Simulation summary

formula  space group  system  lab value  theory  remark  result
Cs$_{2}$SnF$_{6}$(11$\bar{2}$0) surface  P$\bar{3}$m1  9.4 Å film  -  PBE+D3(BJ)  doubtful: it includes the strain energy of another functional's geometry  γ$_{surf}$ 0.44 J m-2
Al$_{3}$Ag  -  (111) film, about 9 Å thick  -  DFT (PBEsol)  -  a 5.705 Å; nearest-neighbor distance averaged over all atoms 2.825 Å; z$_{max}$ − z$_{min}$ of the atomic positions 7.146 Å
Fe$_{3}$CoB$_{4}$  Amm2  -  -  DFT (PBEsol)  -  a 6.018 Å; cell parameter along the b axis 2.803 Å; cell length c 7.289 Å
GaAlN$_{2}$(100) surface  Pmn2$_{1}$  6.3 Å film  -  HSE06@PBE  -  theoretical minimum vertical band gap 3.468 eV
monoclinic HfO2  P21/c  (001) surface, 10.5 Å film  -  HSE06@PBE  -  ionization potential (IP) 8.45 eV
BC$_{15}$  -  sheet, close pair  -  WC  -  ionization potential (IP) 5.48 eV
Hf$_{2}$Sn$_{2}$S$_{3}$Se$_{5}$  Cm  sheet, 1 layer  -  rev-vdW-DF2  doubtful: it includes the strain energy of another functional's geometry  formation energy per atom -0.86 eV/atom
Ge$_{2}$SeTe  P2$_{1}$/m  -  -  DFT-LDA  without LO-TO splitting  maximum zone-center phonon frequency (no LO-TO splitting) 181 cm-1
SrMgSe$_{2}$  R$\bar{3}$m  neutral magnesium self-interstitial (Mg$_\text{i}$), under -1.5% of biaxial strain in the (0001) plane ({111} on the underlying cubic axes), 28-atom cell  -  DFT (PBEsol)  doubtful  net spin magnetisation per cell 0.500 μ_B; maximum site-projected spin moment 0.061 μ_B
rock-salt HfN  Fm-3m  neutral C interstitial, 32-atom cell, N-rich  -  DFT (PBEsol)  doubtful: it includes the strain energy of another functional's geometry  formation enthalpy 4.93 eV
GeSb$_{2}$Se$_{2}$Te$_{2}$  R3m  neutral germanium monovacancy (VGe), 28-atom cell  -  r²SCANh  doubtful  net spin magnetisation per cell 0.250 μ_B; maximum site-projected spin moment 0.058 μ_B
orthorhombic MgSiN2  Pna21  (100) surface, 5.3 Å film  -  DFT (PBE)  -  ionization potential (IP) 4.82 eV
In$_{2}$GaAl$_{3}$P$_{6}$  Cm  -  -  DFT (PBE)  -  theoretical maximum gap around the Fermi energy 1.476 eV; theoretical E$_{LUMO}$ − E$_{HOMO}$ 1.476 eV
SbOBr  P4/nmm  -  -  r²SCAN+D3(BJ)  -  theoretical maximum gap around the Fermi energy 1.783 eV; theoretical E$_{LUMO}$ − E$_{HOMO}$ 1.783 eV
Mo3Fe3Al2C2  P-4m2  neutral Mo-on-Fe antisite (10-fold site), 30-atom cell  -  DFT (PBE)  -  average DOS within approximately ±0.4 eV of the Fermi level 0.799 states/eV per atom; near-E$_{F}$ spin polarization -22.22 %; net spin magnetisation per cell 13.65 μ_B; maximum site-projected spin moment 1.734 μ_B
BaPtSi$_{3}$(100) surface  I4mm  4.4 Å film  -  DFT (PBEsol)  doubtful  average DOS within approximately ±0.2 eV of the Fermi level 0.575 states/eV per atom
WC-type MoN(11$\bar{2}$0) surface  P$\bar{6}$m2  10.0 Å film  -  DFT (r2SCAN)  -  nearest-neighbor distance averaged over all atoms 2.130 Å; slab thickness between the outermost nuclei 8.451 Å; shortest interatomic distance 2.078 Å
GeBi$_{2}$Te$_{4}$  R$\bar{3}$m  sheet, 2 layers  bulk GeBi2Te4 (R-3m): band gap = 0.2 eV  optB86b-vdW  -  theoretical band gap 0.62 eV
KLaTi2O6  Cm  In substituting for Ti (site 2 of 2), 1 in 6  -  MACE-MPA-0+D3(BJ) (machine-learned potential)  doubtful  substitutional energy 6.09 eV
ScAlN$_{2}$(10$\bar{1}$0) surface  R$\bar{3}$m  3.5 Å film  -  DFT (PBE)  doubtful: it includes the strain energy of another functional's geometry  γ$_{surf}$ 2.26 J m-2
Nb2AsP  Imm2  (100) surface, 6.7 Å film  -  optB88-vdW  -  work function Φ 4.85 eV
CdZn$_{3}$S$_{2}$Se$_{2}$  Cmm2  -  -  DFT (PBEsol)  -  formation energy per atom -0.68 eV/atom
MgZnO2  Cm  (010) surface, 5.0 Å film  -  HSE06@PBE  -  electron affinity 3.28 eV
In6Sb2AsP3  P31m  -  -  SevenNet-0 (machine-learned potential)  -  compression modulus 41 GPa
ZrTaC2  R-3m  neutral C vacancy, 28-atom cell, from the pure elements  -  DFT (PBEsol)  -  formation enthalpy 0.75 eV
hcp Ag  P63/mmc  (10-10) surface, 9.9 Å film  Ag (Fm-3m): work function = 4.64 eV  DFT (r2SCAN)  -  work function Φ 4.39 eV
PtF$_{4}$(110) surface  Fdd2  6.8 Å film  -  DFT (PBE)  -  ionization potential (IP) 8.34 eV
GeP  C2/m  -  a = 15.195, b = 3.634, c = 9.194 Å (single crystal, single-crystal X-ray diffraction, on the paper's own axes); GeP (tetragonal high-pressure phase (distorted NaCl), quenched, I4mm): density = 4.9 g/cm³ (X-ray density)  PBE+D3(BJ)  -  a 14.46 Å; cell parameter along the b axis 3.678 Å; cell length c 8.972 Å; theoretical density 4.364 g/cc; nearest-neighbor distance averaged over all atoms 2.363 Å; interaxial angle β in the conventional cell 97.42 deg
AlSb  P3m1  neutral aluminum monovacancy (VAl), under -0.75% of biaxial strain in the (0001) plane, 36-atom cell, Al-rich  -  DFT (PBEsol)  doubtful  formation enthalpy 2.26 eV
Fe$_{3}$Ni$_{2}$  C2/m  -  -  EAM (force field)  -  volume per atom 11.6 A^3/atom
2H-GaP(10$\bar{1}$0) surface  -  13.4 Å film  GaP (zinc-blende, F-43m): surface energy = 1.9 J/m² ((110) face)  PBE+D3(BJ)  doubtful: it includes the strain energy of another functional's geometry  γ$_{surf}$ 0.93 J m-2
Ge$_{7}$Si$_{5}$  Cm  neutral silicon monovacancy (VSi) (site 4 of 5), 36-atom cell  -  AM05  doubtful  net spin magnetisation per cell 0.147 μ_B; maximum site-projected spin moment 0.023 μ_B